Simulation summary

When TiC [Immm, orthorhombic] (at the lattice parameters of TiB) is calculated with PBEsol, the calculated VBM–CBM gap is 0.00 eV.
When a 2D form of ordered W$_{0.5}$Mo$_{0.5}$Se$_{0.75}$S$_{0.25}$Te (+1.5% in-plane biaxial strain) is calculated with PBE (remark: doubtful), the conduction band minimum below the vacuum level is 4.38 eV.
We ran PBEsol on Heusler MnCo2Si [Fm-3m] and found that its K$_0$ is 247 GPa.
When hexagonal InGaO3 [P63/mmc] (+2% biaxial strain in the (0001) plane, other dimensions held) is calculated with PBEsol, the frequency of the lowest Γ-point optical mode (negative values denote imaginary frequencies) is 82.06 cm⁻¹, the mean clamped-ion dielectric constant is 4.777 and the long-wavelength refractive index n$_∞$ averaged over polarisation directions is 2.186.
When LiFe2ZnAs2 [P4mm] (+2% uniaxial strain along [001]) is calculated with PBE, the V/N is 14.5 A^3/atom.
When ordered Cd$_{0.5}$Zn$_{0.5}$Se [P3m1, trigonal] is calculated with Stillinger-Weber (force field), the V/N is 25.1 A^3/atom.
We ran PBE on ordered Sc$_{0.5}$In$_{0.25}$Al$_{0.25}$N [Cmmm, orthorhombic] (uniaxial strain ε = -1% along [100]) and found that its directional harmonic mean hole mass ⟨1/m$_h$*⟩⁻¹ is 0.311 mₑ, its strain energy E$_s$ is 1.305 meV atom⁻¹ and its applied uniaxial stress (σ > 0 for tension) is -3.592 GPa.
When CaCdSbI [Pmm2, orthorhombic] (P = 1 GPa) is calculated with GLLB-SC (remark: doubtful), the directional harmonic mean hole mass ⟨1/m$_h$*⟩⁻¹ is 2.106 mₑ.
When zinc-blende GaAs [F-43m] (+4.5% uniaxial strain along [110], other dimensions held) is calculated with LDA (remark: without LO-TO splitting), the highest optical phonon frequency at Γ is 264 cm⁻¹. Measurements on unstrained GaAs (F-43m) find a highest zone-centre phonon of 269.1 cm⁻¹ (polycrystal, 295 K, micro-Raman).
We ran r2SCAN on PbAl2TiO6 [I-42m] and found that its calculated VBM–CBM gap is 1.06 eV.
We ran PET-OMat-S (machine-learned potential) on MgCd$_2$S$_2$Se [P3m1, trigonal] (remark: without LO-TO splitting) and found that its highest optical phonon frequency at Γ is 344 cm⁻¹.
When SrCO$_3$ [Pnma, orthorhombic] is calculated with PBE, the directional harmonic mean hole mass ⟨1/m$_h$*⟩⁻¹ is 2.574 mₑ.
We ran PBEsol on ordered Sn$_{0.4}$Si$_{0.6}$ [Cm, monoclinic] (under biaxial strain of -2% in the (001) plane) and found that its V/N is 24.6 A^3/atom.
We ran PBE on delta-MoN [P63mc] (+2.4% biaxial strain in the (0001) plane) and found that its density of states within about 0.4 eV of the Fermi energy is 0.395 states/eV per atom, its strain energy E$_s$ is 19.77 meV atom⁻¹ and its ⟨σ$_∥$⟩ (tension positive) is 12.47 GPa.
When In$_2$GaAsSb$_2$ [C2, monoclinic] is calculated with vdW-DF-cx, the V/N is 25.1 A^3/atom.
When WSnS3Se [P3m1] is calculated with PBE+D3(BJ), the density of states within about 0.2 eV of the Fermi energy is 0.279 states/eV per atom, the Hill-averaged shear modulus G$_H$ is 21.72 GPa, the Hill-averaged Young's modulus is 56.67 GPa, the elastic modulus C$_{11}$ is 140.0 GPa, the elastic modulus C$_{12}$ is 37.54 GPa and the elastic modulus C$_{13}$ is 24.27 GPa.
We ran PBEsol on SnGeS3Se [P1] (+3% biaxial strain in the (001) plane, other dimensions held) and found that its electron effective mass m* is 0.33 mₑ.
We ran r2SCAN on SrV$_2$F$_8$ [C2/m, monoclinic] and found that its largest on-site spin moment is 1.890 Bohr magnetons.
We ran PBEsol on Sn2CGe [Pmm2] (at 1.5 GPa) and found that its V/N is 20.7 A^3/atom.
When ordered Al$_2$Se$_{1.5}$Te$_{1.5}$ [P2/m, monoclinic] (under biaxial strain of +1% in the (001) plane) is calculated with LDA, the density of states within about 0.2 eV of the Fermi energy is 0.200 states/eV per atom.
We ran PET-OMat-S (machine-learned potential) on PdPtGeSi [Pm, monoclinic] and found that its E$_f$ is -0.53 eV/atom.
We ran r2SCAN on rock salt VC [Fm$\bar{3}$m, cubic] and found that its V/N is 9.0 A^3/atom. Experimentally, it has a volume of 9.14 Å³/atom (diffraction).
When YSc5N6 [P-3m1] (-2.4% biaxial strain in the (0001) plane) is calculated with PBEsol, the lattice constant a is 3.132 Å, the cell length c is 15.90 Å, the density is 4.888 g/cm³, the mean NN distance is 2.234 Å, the shortest N–X distance (X in the first shell) is 2.224 Å and the longest N bond length in the first coordination shell is 2.331 Å.
When PdPt$_2$Ni [Pmmm, orthorhombic] is calculated with revPBE, the density of states within about 0.2 eV of the Fermi energy is 1.516 states/eV per atom, the mean Fermi velocity ⟨v$_F$⟩ is 2.714 10⁵ m/s, the spin polarization ratio near the Fermi energy is -39.35 % and the largest on-site spin moment is 0.869 Bohr magnetons.
When ZrAl [P4/mmm, tetragonal] (uniaxial strain ε = -1.6% along [001]) is calculated with EAM (force field), the V/N is 20.9 A^3/atom.
We ran PBE on MnPd$_3$Ge$_2$ [Pnma, orthorhombic] and found that its E$_f$ is -0.41 eV/atom.
We ran LDA on SnBrI [P3m1, trigonal] and found that its V/N is 34.3 A^3/atom.
We ran PBE+D2 on ScBN$_2$ [P$\bar{6}$m2, hexagonal] (at the lattice parameters of AlBN$_2$) and found that its calculated VBM–CBM gap is 0.00 eV.
We ran PET-OMAD-S (machine-learned potential) on ordered GeS$_{0.5}$Te$_{0.5}$ [Cm, monoclinic] and found that its V/N is 23.1 A^3/atom.
When TiSnS$_4$ [P3m1, trigonal] (P = 1.5 GPa) is calculated with PBE+D3(BJ), the V/N is 19.8 A^3/atom.
When SiO$_2$ [Ima2, orthorhombic] is calculated with PBE, the V/N is 18.5 A^3/atom. When SiO2 (P3221) is measured, the volume is 12.58 Å³/atom (298 K, diffraction).
We ran SCAN on a 2D form of ordered GaSe$_{0.75}$S$_{0.25}$ (-1% in-plane biaxial strain) and found that its calculated smallest direct gap is 2.857 eV.